{"formula": "PbAgP", "sg": "R3m", "xc": "SOGGA", "G_H [GPa]": 12.76, "Hill Young's modulus E_H [GPa]": 34.80, "elastic stiffness c11 [GPa]": 56.02, "elastic stiffness c12 [GPa]": 18.06, "elastic stiffness c13 [GPa]": 25.73}
{"formula": "ZnAg2Mg3", "sg": "Cmmm", "xc": "PET-OMat-S (machine-learned potential)", "enthalpy of formation [eV per atom]": -0.19}
{"formula": "Al5GaPAs5", "sg": "P3m1", "xc": "MGGAC", "orientationally averaged effective hole mass (harmonic average) [m0]": 0.373}
{"formula": "SnGe7Si4", "sg": "P1", "case": "-1.6% biaxial strain in the (001) plane", "xc": "DFT-PBEsol", "E_strain [meV/atom]": 6.526, "mean biaxial stress (tension positive) [GPa]": -2.965}
{"formula": "Hg2MgTe3", "sg": "Imm2", "case": "at 6 GPa", "xc": "DFT-HSE06", "mean atomic volume [Å3/atom]": 31.0}
{"formula": "ScLuSe2", "sg": "R-3m", "xc": "AM05", "remark": "doubtful: it includes the strain energy of another functional's geometry", "enthalpy of formation [eV per atom]": -1.64}
{"formula": "SnMnCa", "sg": "P4/nmm", "case": "on the lattice of CaRhSn", "xc": "DFT (LDA)", "net magnetization [Bohr magnetons per atom]": 1.21}
{"formula": "AlK2H5", "sg": "P4/mmm", "xc": "vdW-DF3-opt1", "calculated minimum direct energy gap [eV]": 2.586}
{"formula": "BaIr2BP", "sg": "I4mm", "xc": "r2SCAN+D3(BJ)-ATM", "enthalpy of formation [eV per atom]": -0.81}
{"formula": "AlZnPSe", "sg": "R3m", "case": "+2.4% biaxial strain in the (0001) plane, other dimensions held", "xc": "r2SCAN0", "calculated minimum direct energy gap [eV]": 3.785}
{"formula": "GeInF5", "sg": "C2/c", "xc": "DFT-PBEsol", "remark": "doubtful: it relaxed to a cell whose proportions differ from the given one's by over 8%", "frequency of the lowest Γ-point optical mode (negative values denote imaginary frequencies) [cm-1]": 26.63, "ε_∞ (isotropic average)": 2.754, "zero-frequency electronic refractive index (directional average)": 1.659}
{"formula": "Co2NbW6Ta3", "sg": "Immm", "xc": "DFT (LDA)", "DOS within ~0.4 eV of E_F [states/eV per atom]": 0.871, "DOS spin polarization near E_F [%]": -1.94, "max. atomic spin moment m_s [Bohr magnetons]": 0.871}
{"formula": "LuSbO4", "sg": "P2/c", "xc": "DFT-PBEsol", "remark": "without LO-TO splitting", "highest-frequency Γ mode without LO–TO splitting [cm-1]": 724}
{"formula": "Rb2BiSbO4", "sg": "C2", "xc": "MACE-MPA-0 (machine-learned potential)", "mean atomic volume [Å3/atom]": 22.6}
{"formula": "Zn3CdSe4", "sg": "Amm2", "xc": "DFT-r2SCAN", "frequency of the lowest Γ-point optical mode (negative values denote imaginary frequencies) [cm-1]": 17.01}
{"formula": "CaPd2AgZn2", "sg": "P-3m1", "xc": "BEEF-vdW", "calculated energy gap [eV]": 0.00}
{"formula": "HgCd2Mg3S6", "sg": "P3m1", "xc": "DFT-PBEsol", "frequency of the lowest Γ-point optical mode (negative values denote imaginary frequencies) [cm-1]": 24.66}
{"formula": "NiAs-type SnIr", "sg": "P63/mmc", "case": "+1.5% biaxial strain in the (11-20) plane", "xc": "DFT-HSE06", "mean atomic volume [Å3/atom]": 19.4, "experiment": "unstrained SnIr (P63/mmc): volume = 19.05 Å³/atom (diffraction)"}
{"formula": "Al3BP3Sb", "sg": "Amm2", "xc": "AM05", "conduction-band effective mass [m0]": 0.34}
{"formula": "Bi2CdK4", "sg": "R-3m", "xc": "DFT-PBEsol", "bulk modulus K [GPa]": 12}
{"formula": "Al3GaN3P", "sg": "Cm", "xc": "DFT-PBEsol", "mean atomic volume [Å3/atom]": 12.9}
{"formula": "NaRuPb2O6", "sg": "R3", "xc": "r2SCAN+rVV10", "calculated energy gap [eV]": 0.00}
{"formula": "Ga3ZnSi4", "sg": "Imm2", "xc": "v2-sregTM", "DOS within ~0.2 eV of E_F [states/eV per atom]": 0.390}
{"formula": "Al3CdN", "sg": "Pm-3m", "xc": "DFT-PBEsol", "crystallographic density D_x [g/cm³]": 4.809, "nearest-neighbor distance averaged over all atoms [angstrom]": 2.248, "lattice constant a [angstrom]": 4.152, "average distance from the Al site to its 2 nearest neighbors [angstrom]": 2.076}
{"formula": "Pb2Cs2O3", "sg": "I213", "xc": "DFT-r2SCAN", "mean atomic volume [Å3/atom]": 27.1}
{"formula": "TaCoSi", "sg": "F-43m", "xc": "EV93", "conduction-band effective mass [m0]": 1.53}
{"formula": "Hf2InC", "sg": "R-3m", "xc": "DFT-r2SCAN", "mean atomic volume [Å3/atom]": 17.6}
{"formula": "ScCuSnS3", "sg": "Ama2", "xc": "DFT-r2SCAN", "remark": "doubtful: it includes the strain energy of another functional's geometry", "enthalpy of formation [eV per atom]": -1.13}
{"formula": "SrMg5", "sg": "P6/mmm", "case": "on the lattice of SrIn5", "xc": "DFT-PBEsol", "calculated energy gap [eV]": 0.00}
{"formula": "AlInCdSe3Te", "sg": "P1", "case": "+3.6% uniaxial strain along [100], other dimensions held", "xc": "DFT-HSE06", "calculated energy gap [eV]": 2.12}
{"formula": "Al2In2As3Sb", "sg": "Pmm2", "xc": "DFT-HSE06", "calculated minimum direct energy gap [eV]": 1.020}
{"formula": "GaB3As2BiSb", "sg": "Cm", "xc": "PET-OMat-S (machine-learned potential)", "remark": "without LO-TO splitting", "highest-frequency Γ mode without LO–TO splitting [cm-1]": 609}